1. SrSe$_{2}$ in I4/mmm: optB88-vdW harmonic average of the effective mass of holes over crystal directions 0.676 m_e
2. GaSe, free-standing 2D crystal, bilayer, 180° twist, Se above a hollow site: r2SCAN+D3(BJ) electron affinity (EA) 3.8 eV
3. TaNbCN in Pmm2, m/n superlattice, m = 1, n = 1: LAK DOS within ~0.4 eV of E$_{F}$ 0.488 states/eV per atom
4. AlInB$_{2}$Sb$_{4}$ in P-4m2, m/n superlattice, m = 1, n = 1: r2SCAN+D4 DOS within ~0.4 eV of E$_{F}$ 0.097 states/eV per atom
5. Cu$_{2}$AgIn in P4/mmm: DFT (r2SCAN) DOS within ~0.4 eV of E$_{F}$ 0.253 states/eV per atom
6. Ti$_{2}$Ni$_{2}$SiGe in R3m, m/n superlattice, m = 1, n = 1: DFT (PBE) average electron effective mass 0.95 m_e
7. Al$_{2}$SeS, free-standing 2D crystal: PBE+D3(BJ) E$_{vac}$ − E$_{VBM}$ 6.0 eV
8. Ga4P3As in Amm2: GW (G₀W₀@PBE) calculated VBM–CBM gap 1.9 eV; vs observed: GaP0.75As0.25 (alloy, F-43m): band gap = 2.12 eV (300 K, indirect, single-crystal epitaxial film, optical measurement)
9. HfSeTe, free-standing 2D crystal: DFT (PBE) (remark: doubtful: it includes the strain energy of another functional's geometry) formation energy per atom -1.1 eV/atom
10. ZrAsBr, free-standing 2D crystal: HSE06@PBE (remark: doubtful) electron affinity (EA) 3.2 eV
11. Ti$_{2}$MoWC$_{2}$ in P3m1, m/n superlattice, m = 1, n = 1: DFT (LDA) formation energy per atom -0.5 eV/atom
12. half-Heusler ZrNiGe: DFT (PBEsol) average electron effective mass 0.66 m_e
13. PbHgTe$_{2}$, free-standing 2D crystal, bilayer, one layer rotated by 180°, Te directly above Te: hybrid DFT (HSE06) (remark: doubtful: the k-mesh, or the interpolation on it, may be too coarse) calculated VBM–CBM gap 0.9 eV
14. Mg$_{3}$In$_{3}$SiGe in P1, m/n superlattice, m = 2, n = 2: DFT (PBE) DOS within ~0.4 eV of E$_{F}$ 0.372 states/eV per atom
15. WSeS in P-6m2, 2 + 2 superlattice: HSE06@PBE calculated VBM–CBM gap 1.3 eV; vs observed: WSeS (P3m1): optical gap = 1.89 eV (film, 1 layer, 4 K, reflectance contrast and photoluminescence)
16. Al$_{4}$P$_{2}$AsSb in I-4: GFN1-xTB (tight binding) Debye temperature derived from elastic moduli 358.6 K